| crystal | space group | case | theory | remark | result | expt. |
|---|---|---|---|---|---|---|
| tetragonal ordered Hf₀.₅Zr₀.₅GeO₄ | No. 119 | neutral germanium vacancy defect (site 2 of 2), supercell of 36 atoms | GGA-PBEsol | - | mean outward relaxation of the nearest neighbours around the defect 0.060 Å; maximum host-atom displacement Δr_max 0.122 Å | - |
| monoclinic ordered CsO₃Br₀.₅Cl₀.₅ | No. 8 | - | GGA-PBEsol | - | volume 19.5 Å³ per atom | - |
| KGaF4 | I-4m2 | (100) surface, 11.2 Å film | GGA-PBEsol | doubtful: the pseudopotential, basis or grid may have caused an error | surface energy per unit area -0.05 J m-2 | - |
| orthorhombic ordered Sn₀.₅Si₀.₅O₂ (0 1 0) surface | No. 18 | t_film = 9.8 Å | rigid-ion Morse (force field) | - | surface energy per unit area 1.61 J m-2 | - |
| Janus PtSSe | No. 156 | two-dimensional structure, 1L | LDA | doubtful | electron affinity (EA) 4.09 eV | - |
| 6R-PbI₂ | No. 166 | two-dimensional structure, 1L | PBE+D3(BJ) | - | mean NN distance 3.244 Å; distance between the outermost atomic planes 3.812 Å; lattice parameter a 4.546 Å | - |
| monoclinic HfS₃ | No. 11 | two-dimensional structure, 1L | GLLB-SC | - | effective mass of electrons 0.44 m_e | - |
| hexagonal ZrS (101̄0) surface | No. 194 | t_film = 5.8 Å | r2SCAN+SOC | - | workfunction 3.40 eV | - |
| α-cristobalite SiO₂ | No. 92 | - | GGA-PBE | - | volume 15.3 Å³ per atom | volume = 14.27 Å³/atom (296 K, diffraction) |
| trigonal TiMo₇N₈ | No. 156 | phosphorus incorporated on the nitrogen sublattice (site 2 of 4), 1 out of 16 | GGA-PBE | - | substitution energy 1.82 eV | - |
| tetragonal TiNbN₂ | No. 123 | - | GGA-PBEsol | - | average DOS within approximately ±0.4 eV of the Fermi level 0.458 states/eV per atom | - |
| monoclinic Ga₄ScAlN₆ | No. 8 | phosphorus incorporated on the nitrogen sublattice (site 2 of 6), 1 out of 18 | r2SCAN+D3(BJ) | - | computed max. energy gap near EF 2.297 eV; computed energy separation between the highest filled and lowest empty states 2.297 eV | - |
| tetragonal ordered Sn₀.₆Ge₀.₄ (1 0 0) surface | No. 127 | t_film = 8.0 Å | r²SCAN | - | surface energy per unit area 0.33 J m-2 | - |
| CdF₂ | - | neutral cadmium vacancy defect in a sheet, F-rich limit, 36-atom supercell | SevenNet-0 (machine-learned potential) | - | defect formation energy -1.54 eV | - |
| β-MgCl2 | P-3m1 | neutral Li interstitial, 27-atom cell, Mg-rich | r2SCAN+rVV10 | doubtful: it includes the strain energy of another functional's geometry | defect formation energy 2.02 eV | - |
| MoPBr | - | two-dimensional structure | r²SCAN | doubtful | electron affinity (EA) 3.17 eV | - |